Calculated properties

According to DFT-PBEsol, the (100) surface of GeSi3 (space group Pmn21) (3.9 Å film, hydrogen-capped) has an ionization energy of 5.0 eV.

At the SevenNet-0+D3(BJ) (machine-learned potential) level, Sn3S2Se4 (space group C2/m) shows a Hill-averaged shear modulus G_H of 14.33 GPa, an E_VRH of 37.38 GPa and a ν_H of 0.304.

At the optB88-vdW level, HfZrNbN3 (space group Imm2) (remark: doubtful: it includes the strain energy of another functional's geometry) shows a formation enthalpy of -1.8 eV atom⁻¹.

At the DFT (LDA) level, the (11-20) facet of WSiC2 (space group P6_3mc) (7.8 Å thick film) shows a DOS within ~0.2 eV of E_F of 0.301 states/eV per atom.

According to DFT-PBE, the (11-20) facet of SnSi5 (space group P3m1) (H-terminated 5.9 Å slab) has an ionization energy of 4.8 eV.

At the HSE06@PBE level, alpha-AgGaO2 shows a theoretical direct gap E_g,dir of 3.409 eV. As measured, AgGaO2 (Pna21) has a band gap of 2.19 eV (powder).

At the r²SCAN+rVV10 level, Te-site Sb in PbTe (space group Fm-3m) (1/16 substitution) (remark: doubtful) shows a substitutional energy of 1.4 eV.

At the DFT (r2SCAN) level, the (110) facet of Cu (11.3 Å thick film) shows a theoretical energy band gap of 0.0 eV. Experimentally, bulk Cu (Fm-3m) has a band gap of 0 eV (a metal, no gap).

According to PBE+D3(BJ), a nanosheet of ordered InTe0.5Se0.5 (space group Cm) (number of layers: 2) has an average distance from each atom to its closest neighbor of 2.726 angstrom, a geometric thickness (center to center of the outermost atoms) of 14.38 angstrom and a mean interlayer spacing ⟨d⟩ of 8.570 angstrom.

At the DFT-PBEsol level, a nanosheet of HfTe2 (space group P-3m1) (number of layers: 5) shows a work function Φ of 4.8 eV.

According to DFT-PBE, diamond-cubic Ge (space group Fd-3m) has a length of lattice vector a of 5.759 angstrom, a volumetric mass density of 5.050 g/cc, an average distance from each atom to its closest neighbor of 2.494 angstrom and a closest contact distance among atoms other than hydrogen of 2.494 angstrom. As measured, it has a = 5.65 Å (single crystal, 300 K) and a density of 5.32 g/cm³ (fcc, 293 K).

At the DFT-PBEsol level, ordered In0.25Ga0.5Al0.25P (space group R3m) shows a length of lattice vector a of 3.926 angstrom and a unit-cell parameter c of 77.23 angstrom.